First-principles data

According to r²SCAN, monoclinic ordered Li2Zr0.5Ti0.5O3 (C2) (gap: G0W0, wavelength: 589, thickness: 500) has a theoretical Kane energy of the transition across the least direct gap of 0.06 eV.
According to r²SCAN, BaAc2Si2O8 (R-3) has a density of 7.07 g/cm³ and a cohesive energy of 6.62 eV/atom.
According to r²SCAN, trigonal NaLiMnS2 (P3m1) has a magnetic moment of 0.0 μB per atom.
According to r²SCAN+rVV10, NaAgS (C2/m) has a formation energy of -0.7 eV per atom.
According to HSE, monoclinic lanthanum zinc titanate (C2/m) has a magnetic moment of 0.0 μB per atom.
At the r²SCAN level, tetragonal NdMnSb2 (P4/nmm) shows a volume of 26 Å³ per atom.
At the r²SCAN+U level, tetragonal Sr2FeTaO6 (P4/mmm) shows a density of 6.47 g/cm³ and an energy above competing phases of 49 meV/atom.
According to r²SCAN+rVV10, tetragonal SrCuF4 (I4/mcm) has a density of 4.52 g/cm³, an energy above competing phases of -10 meV/atom and a cohesive energy of 4.69 eV/atom.
At the HSE level, CsRb3O2 (R-3m) shows a theoretical band gap of 1.5 eV.
According to HSE, hexagonal YPt2In (P6_3/mmc) has a volume of 20 Å³ per atom.
At the r²SCAN+rVV10 level, monoclinic copper silver selenide (C2/m) shows a volume of 17 Å³ per atom. In experiments on AgCuSe (Pmmn), the volume is 17.57 Å³/atom (diffraction).
According to r²SCAN, tetragonal TiVB4 (I-4m2) has a bulk modulus of 283 GPa.
At the r²SCAN level, tetragonal Np2Se3S2 (P4_2/mcm) shows a formation energy of -1.5 eV per atom.
At the r²SCAN level, tetragonal NaCuFe2S4 (I-4) shows a volume of 20 Å³ per atom.
At the r²SCAN level, tetragonal Y2ZrPt2 (P4/mbm) shows a formation energy of -1.0 eV per atom.
According to HSEsol, triclinic Ag2Br3 (P-1) has a largest atomic moment of 0.07 μB and a magnetisation of 0.01 T.
At the r²SCAN+rVV10 level, monoclinic Cs3VO(CO3)(O2)2 (Cm) shows a formation energy of -1.9 eV per atom.
According to r²SCAN, thortveitite-type cadmium pyroarsenate has a formation energy of -1.4 eV per atom.
At the r²SCAN level, monoclinic NaAgO2 (C2/c) shows a volume of 12 Å³ per atom.
According to r²SCAN, orthorhombic ScZrGe2 (Pmmn) has a magnetic moment of 0.0 μB per atom.
According to r²SCAN, tetragonal GdPd2Si2 (I4/mmm) has a largest atomic moment of 7.11 μB, a magnetisation of 0.00 T, a size of the spin polarisation at Fermi level of 0.0 % and a lead of parallel spins over the best other order of -12 meV per magnetic atom.
At the r²SCAN level, rhombohedral NaRuO3 (R-3c) shows a volume of 11 Å³ per atom.
At the HSE level, rhombohedral LaInTe2 (R-3m) shows a theoretical least direct gap of 1.72 eV, a density of 5.63 g/cm³ and an energy above competing phases of 49 meV/atom.
At the r²SCAN level, hexagonal lithium iodate (P6_3) shows a theoretical least direct gap of 4.39 eV.
At the r²SCAN+U level, monoclinic Mg2CoMnO4 (P2) shows a largest atomic moment of 4.23 μB, a magnetisation of 0.45 T and a lead of parallel spins over the best other order of -48 meV per magnetic atom.
At the r²SCAN+U level, triclinic CoMnF8 (P-1) shows a largest atomic moment of 2.40 μB, a magnetisation of 0.59 T and a lead of parallel spins over the best other order of 1 meV per magnetic atom.
According to r²SCAN, orthorhombic ZrMnFe (Imma) has a formation energy of -0.1 eV per atom.
According to r²SCAN, tetragonal Na4NiO4 (P4_2/nmc) has a formation energy of -1.2 eV per atom.
At the r²SCAN level, orthorhombic GdPd7B2 (C222) shows a spin polarisation of the current, negative for the minority spin of 0.0 %.
At the r²SCAN level, Ga2HfO5 (Cmcm) shows a volume of 12 Å³ per atom.
At the r²SCAN+rVV10 level, trigonal LaZnI (P-3m1) shows a formation energy of -1.0 eV per atom.
At the r²SCAN level, orthorhombic VMo2C2 (Cmc2_1) shows a shear modulus of 160 GPa and a Young's modulus of 403 GPa.